Calculated properties

SiGe in No. 187 by GFN1-xTB (tight binding) -> cell volume per atom 23.2 Å^3/atom
cubic indium phosphide in No. 216, +2% biaxial strain in the (001) plane by GFN1-xTB (tight binding) -> cell volume per atom 27.1 Å^3/atom [expt.: unstrained InP (F-43m): volume = 25.27 Å³/atom (diffraction)]
MoHfP2 in P-3m1, +2.4% uniaxial strain along [11-20] by PET-OMat-S (machine-learned potential) -> cell volume per atom 16.3 Å^3/atom
copper (Cu) in No. 63 by EAM (force field) -> cell volume per atom 12.4 Å^3/atom [expt.: Cu (Fm-3m): volume = 11.83 Å³/atom (diffraction)]
CdAuP3 in No. 12, -2% biaxial strain in the (010) plane by SevenNet-0 (machine-learned potential) -> cell volume per atom 20.1 Å^3/atom
NiAg in P-6m2 by MACE-MPA-0 (machine-learned potential) -> K0 120 GPa
AgCuCl2 in P3m1, +3.6% biaxial strain in the (0001) plane, other dimensions held by PBE (remark: without LO-TO splitting) -> highest optical phonon frequency at Γ 213 cm⁻¹
V4Ag5 in I4/mmm by LDA (VWN) -> average DOS within approximately ±0.2 eV of the Fermi level 0.651 states/eV per atom
TiNiAl2 in No. 139, +4.5% uniaxial strain along [001] by BLYP -> magnetization M 0.31 μ_B/atom
PbLa2HfO6 in P21/c by MACE-MPA-0 (machine-learned potential) (remark: without LO-TO splitting) -> highest optical phonon frequency at Γ 607 cm⁻¹
MgHgTe2 in No. 160 by r²SCAN -> lowest ω_opt(Γ) (< 0 if imaginary) 27.93 cm⁻¹
Fe2Ni4GeSi in P4/mmm, +1% biaxial strain in the (001) plane by LDA -> εzz (z normal to the (001) plane) -1.386 %
MgPb in No. 166 by PBE -> cell volume per atom 26.8 Å^3/atom
PbSc2ZrO6 in No. 155 by MACE-MPA-0 (machine-learned potential) -> E_f -2.93 eV atom⁻¹
Cs2SnGeI6 in No. 83 by HSE06@PBE -> calculated bandgap 0.66 eV [expt.: Cs2SnGeI6 (alloy, R3m): band gap = 1.5 eV (film, optical absorption)]
Er4Zr5Co2As4 in No. 127 by PBE -> a-axis lattice constant 12.65 angstrom, cell parameter along the c axis 3.811 angstrom
ZrW3C4 in R-3m by SevenNet-l3i5 (machine-learned potential) -> cell volume per atom 11.1 Å^3/atom
FeCo2 in No. 12 by PBE -> average DOS within approximately ±0.2 eV of the Fermi level 0.883 states/eV per atom, spin polarization near EF -49.50 %, maximum site-projected spin moment 2.497 Bohr magnetons
PdCdP4 in No. 7 by PET-MAD-S 1.6 (machine-learned potential) -> lowest ω_opt(Γ) (< 0 if imaginary) 60.73 cm⁻¹
LiLaHfZrO6 in No. 82 by LDA (remark: doubtful: it includes the strain energy of another functional's geometry) -> E_f -3.52 eV atom⁻¹
2H-tin disulfide by PBE+D3(BJ) -> lowest ω_opt(Γ) (< 0 if imaginary) 199.6 cm⁻¹, mean clamped-ion dielectric constant 8.056 [expt.: electronic permittivity = 7.6 (in the basal plane)]
La2TiRuO6 in No. 123 by PBEsol -> cell volume per atom 12.0 Å^3/atom
K2SeO in No. 186, +1.6% uniaxial strain along [0001] by PBE0@PBE -> calculated bandgap 2.90 eV
rutile niobium dioxide by PBEsol -> average DOS within approximately ±0.2 eV of the Fermi level 0.497 states/eV per atom, Hill shear modulus 99.94 GPa, VRH Young's modulus 265.1 GPa, second-order elastic constant C11 339.2 GPa, second-order elastic constant C12 257.7 GPa, second-order elastic constant C13 182.0 GPa [expt.: NbO2 (tetragonal, I41/a): shear modulus = 97.7 GPa (298 K, Hill average from single-crystal constants, ultrasonic pulse)]